| crystal | space group | system | functional | remark | result | experimental value |
|---|---|---|---|---|---|---|
| LiCuBr2 | Pmn21 | (100) surface, 8.0 Å film | LDA | - | calculated band gap 1.73 eV | - |
| LaYO3 | P3m1 | - | HSE06@PBE | - | calculated smallest direct gap 6.318 eV | - |
| IrPdGe (iridium palladium germanide) | P4/nmm, no. 129 | (100) facet, d_slab = 5.8 Å | r²SCAN | - | density of states within about 0.2 eV of the Fermi level 0.697 states/eV per atom | - |
| 3R-WS2 | - | 2D sheet, 4L | HSE03 | doubtful | ionization energy 5.21 eV | WS2 (R3m): ionisation energy 5.74 eV (film, 1 layer) |
| ordered SrHf0.5Ti0.5O3 (100) | I4/m, no. 87 | d_slab = 5.7 Å | GGA-PBE | - | electron affinity 1.84 eV | - |
| diamond cubic Si | Fd-3m | (111) surface, 15.7 Å film, hydrogen-capped | SCAN | - | electron affinity 3.78 eV | - |
| intermetallic Fe2Co3Ni3 | P4mm, no. 99 | - | SevenNet-0 (machine-learned potential) | - | bulk modulus 153 GPa | - |
| NaCl-type SnTe | - | - | GGA-PBE | - | volume 32.9 Å³/atom | volume 31.11 Å³/atom (diffraction) |
| Al4GeO8 (001) | C2/m, no. 12 | d_slab = 7.6 Å | GGA-PBE | - | electron affinity 4.77 eV | - |
| ordered In0.4Ga0.4Al0.2Sb (11-20) | R3m, no. 160 | d_slab = 6.8 Å | GGA-PBEsol | - | ionization energy 4.73 eV | - |
| Sc2Ti2O7 | C2/m | Mg substituting for Sc, 16.7% Mg | GGA-PBEsol | - | net spin moment of the cell 0.999 μB; largest spin moment on one atom 0.079 μB | - |
| Y2TaNbO8 | C2 | F substituting for O (site 4 of 4), 1 in 16 | rVV10 | - | net spin moment of the cell 1 μB; largest spin moment on one atom 0.559 μB | - |
| Bi2Te3 | R-3m | sheet, 1 layer | PBE+D3(BJ) | - | electron affinity 4.34 eV | Bi2Te3 (R-3m): electron affinity 5.2 eV |
| Pt3Pd2 | R-3m | (10-11) surface, 9.5 Å film | MACE-MPA-0 (machine-learned potential) | - | surface energy 1.86 J/m2 | - |
| ordered TiSi0.75Ge0.25 | P2/m, no. 10 | - | PET-OMat-S (machine-learned potential) | - | bulk modulus 122 GPa | - |
| AlInGaAs3 (aluminum indium gallium arsenide) | P1, no. 1 | - | GFN1-xTB (tight binding) | - | volume 23.4 Å³/atom | - |